Computed values

r²SCAN predicts that the lutetium zirconium nitride LuZr₃N₄ (Pm3̄m) has an enthalpy of formation of -1.98 eV/atom. SevenNet-0 (machine-learned potential) gives BaAg₂SiS₄ (I222) a bulk modulus K of 35 GPa. HSE06 gives RbLi2BiBr5Cl (P1) a theoretical electronic band gap of 4.29 eV. HSE06 gives the zirconium nickel phosphide ZrNi₂P₂ (I4/mmm) (under biaxial strain of +1% in the (100) plane, other dimensions fixed) (remark: without LO-TO splitting) a maximum zone-center phonon frequency (no LO-TO splitting) of 463 cm⁻¹. LDA predicts that KNaLiVSe4 (I-4) has an enthalpy of formation of -0.92 eV/atom. SevenNet-l3i5 (machine-learned potential) predicts that Ti₃AlN₂ MAX phase has a C44 of 88.48 GPa, a Poisson's ratio (Voigt–Reuss–Hill average) of 0.284, a speed of sound (longitudinal, polycrystalline) of 8.409 km/s, a speed of sound (shear waves, polycrystal) of 4.615 km/s and a θD^el of 669.3 K. MACE-MPA-0 (machine-learned potential) gives MnCo₅Ni₂ intermetallic (I4/mmm) (fixed MnCo₅Pt₂ cell) a frequency of the lowest Γ-point optical mode (negative values denote imaginary frequencies) of 55.79 cm⁻¹. DD-RSH-CAM predicts that the magnesium yttrium selenide MgY₄Se₇ (Cm) (uniaxially strained by +3% along [010], zero transverse strain) has a theoretical electronic band gap of 1.80 eV. r2SCAN+D3(BJ) gives LuTiNO₂ (I2₁2₁2₁) an enthalpy of formation of -2.96 eV/atom. MACE-MPA-0 (machine-learned potential) gives MnPdNi₁₀ intermetallic (C2/m) a Hill shear modulus of 89.10 GPa, an isotropic Young's modulus in the Voigt–Reuss–Hill (VRH) scheme of 232.1 GPa, a Poisson's ratio (Voigt–Reuss–Hill average) of 0.302, a speed of sound (longitudinal, polycrystalline) of 5.912 km/s, a speed of sound (shear waves, polycrystal) of 3.147 km/s and a θD^el of 463.6 K. r²SCAN predicts that MgYSn₂ intermetallic (P4/mmm) has a V/N of 24.7 Å³/atom. Experimentally, RhIn (Pm-3m) has a volume of 16.32 Å³/atom (diffraction). PET-OMat-S (machine-learned potential) gives B2 RhIn a V/N of 17.0 Å³/atom. r²SCAN predicts that Ag2SnS2Te (Imm2) has an electron effective mass of 0.09 m_0. HSE06+D3(BJ) gives TlIn₃H₄S₄ (P1) a theoretical electronic band gap of 2.21 eV. SevenNet-l3i5 (machine-learned potential) predicts that B₃AlN₃As (Amm2) (pressure: 1.5 GPa) has a V/N of 9.2 Å³/atom. PBEsol predicts that IrCuIn4 (P4/mmm) has a V/N of 20.8 Å³/atom. SevenNet-l3i5 (machine-learned potential) predicts that the strontium ruthenium iridium oxide SrRuIrO₆ (P312) has an enthalpy of formation of -1.36 eV/atom. PET-OMat-S (machine-learned potential) gives AgCuMgSiSe₄ (I4̄) a frequency of the lowest Γ-point optical mode (negative values denote imaginary frequencies) of 46.24 cm⁻¹. HSE06 gives Zn₂PdNi intermetallic (P4/mmm) a Hill shear modulus of 71.38 GPa, an isotropic Young's modulus in the Voigt–Reuss–Hill (VRH) scheme of 184.6 GPa, a C11 of 229.7 GPa, a C12 of 89.49 GPa, a C13 of 123.5 GPa and a C33 of 203.3 GPa. PBEsol gives HfPbO4 (P-421m) a frequency of the lowest Γ-point optical mode (negative values denote imaginary frequencies) of 71.56 cm⁻¹, a mean phonon thermal conductivity κph at a temperature of 300 K of 13.85 W m⁻¹ K⁻¹, an in-plane (⊥ c) lattice thermal conductivity at 300 K of 13.49 W m⁻¹ K⁻¹, a phonon thermal conductivity along the c-axis at 300 K of 14.55 W m⁻¹ K⁻¹ and a mean κ_lat of the monoisotopic crystal at T = 300 K of 13.89 W m⁻¹ K⁻¹. MACE-MPA-0 (machine-learned potential) gives the strontium calcium tin oxide SrCa₃Sn₂O₈ (Pm) an enthalpy of formation of -2.60 eV/atom. Hartree-Fock gives B₇P₂Bi₃Sb₂ (R3m) (pressure: 7.5 GPa) a V/N of 16.6 Å³/atom. mBEEF predicts that Sn₂GeSiO₈ (Imm2) has a reciprocal of the direction-averaged inverse hole effective mass of 1.446 m_0. HSE06 predicts that AlAgZn intermetallic (P6̄m2) has a frequency of the lowest Γ-point optical mode (negative values denote imaginary frequencies) of -42.10 cm⁻¹. r²SCAN predicts that the barium vanadium palladium oxide BaV₂PdO₈ (P3̄) has a lattice parameter a of 5.148 angstrom, a cell parameter along the c axis of 7.415 angstrom, a density of 4.622 g/cm³, a mean nearest-neighbour distance of 1.826 angstrom, a shortest V–neighbor distance in the first coordination shell of 1.655 angstrom and a longest V bond length in the first coordination shell of 1.732 angstrom. r²SCAN predicts that LaOsSi3 (Fmm2) (remark: doubtful: the k-mesh, or the interpolation on it, may be too coarse) has a lattice parameter a of 6.051 angstrom and a cell parameter along the b axis of 6.066 angstrom. PET-MAD-S 1.6 (machine-learned potential) gives YZr₂Rh₂Pt intermetallic (I4/mmm) (remark: doubtful: the cell and its end members may not have kept one structure) a mixing energy relative to YZr₂Rh₃ and YZr₂Pt₃ in the P4/mmm structure of -7.728 meV per atom. PBEsol predicts that Ta₂GaC MAX phase has an enthalpy of formation of -0.59 eV/atom. r2SCAN+D3(BJ) gives the cesium tantalum fluoride CsTaF₃ (Pm3̄m) (remark: doubtful: a missing or small moment may come from starting with too little spin, or none) a theoretical electronic band gap of 0.00 eV. r2SCAN+D3(BJ) predicts that Al2SnSe (I-42d) has an electron effective mass of 0.36 m_0. PBEsol predicts that LiTeF₆ (Fm3̄m) (remark: without LO-TO splitting) has a maximum zone-center phonon frequency (no LO-TO splitting) of 582 cm⁻¹. PBEsol predicts that the yttrium copper molybdenum oxide YCuMo₂O₈ (P1̄) has an enthalpy of formation of -2.17 eV/atom.